Computed values

Ba2ZrTiO6 [Pmm2] (+1.6% uniaxial strain along [100], other dimensions held) was studied in GGA-PBEsol, where its theoretical bandgap equals 2.30 eV. In the lab, unstrained Ba2ZrTiO6 (alloy, Pm-3m) shows a band gap of 3.3 eV (diffuse reflectance).

Within HSE, the lead strontium titanium oxide PbSrTi2O6 [Amm2, No. 38] (at the lattice parameters of BaSrTi2O6) is found to have a theoretical bandgap of 3.56 eV. As measured, Pb0.5Sr0.5TiO3 (alloy) has an optical gap of 3.55 eV (film).

AlB2N2P [P3m1, No. 156] was studied in GW (G₀W₀@PBE), where its theoretical bandgap equals 1.64 eV.

Within r²SCAN, CsCl-type RbBr (uniaxial strain ε = +1.5% along [110]) is found to have a theoretical bandgap of 4.78 eV. In experiments on unstrained RbBr (rock salt, Fm-3m), the band gap is 7.2 eV (mostly low-temperature values).

A-type Y2O3 ((0001) in-plane biaxial strain of +1%) was studied in GW (G₀W₀@PBE), where its theoretical bandgap equals 5.70 eV. Experimentally, unstrained Y2O3 (Ia-3) has a band gap of 5.6 eV (approximate value).

ordered In0.5Ga0.5N [P3m1, No. 156] was studied in HSE, where its theoretical bandgap equals 1.26 eV. In the lab, In0.5Ga0.5N (alloy, wurtzite, P63mc) shows a band gap of 1.75 eV (film, 295 K, optical absorption).

Within optB88-vdW, the zirconium sulfide ZrS2 [Fm-3m, No. 225] is found to have a theoretical bandgap of 0.00 eV. Experimentally, ZrS2 (phase not stated) has a band gap of 1.7 eV (bulk).

bcc Fe [Im-3m, No. 229] (initial structure: BCC) was studied in GGA-PBE, where its theoretical bandgap equals 0.00 eV. Experiment gives it a band gap of 0 eV (a metal, no gap).

ScAsSe2Te [R3m, No. 160] (at the lattice parameters of ScSbSe2Te) was studied in r2SCAN+rVV10, where its theoretical bandgap equals 1.01 eV.

the Ir-Pt-Co-Cu compound IrPtCo2Cu2 [P3m1, No. 156] (uniaxial strain ε = +1.5% along [0001]) was studied in r²SCAN, where its theoretical bandgap equals 0.00 eV.

the zirconium tantalum carbide ZrTaC2 [R-3m, No. 166] (uniaxial strain ε = -1.2% along [0001]) was studied in rev-vdW-DF2, where its theoretical bandgap equals 0.00 eV.

the gallium indium nitride Ga2InN3 [P3m1, No. 156] was studied in HSE, where its theoretical bandgap equals 1.59 eV.

zinc-blende SiGe [F-43m] was studied in HSE, where its theoretical bandgap equals 1.19 eV. As measured, Si0.5Ge0.5 (alloy, amorphous) has an optical gap of 1.45 eV (film, hydrogenated a-Si,Ge:H, about 50 at.% Ge, glow discharge, Tauc plot).

Ge3S5Se [P3m1, No. 156] was studied in GGA-PBE, where its theoretical bandgap equals 0.00 eV.

the yttrium scandium nitride YScN2 [P3m1, No. 156] ((0001) in-plane biaxial strain of +1%) was studied in GGA-PBEsol, where its theoretical bandgap equals 0.00 eV.

Within HSE, CdMn2ZnS4 [Pm] (remark: not the ground state) is found to have a theoretical bandgap of 2.04 eV.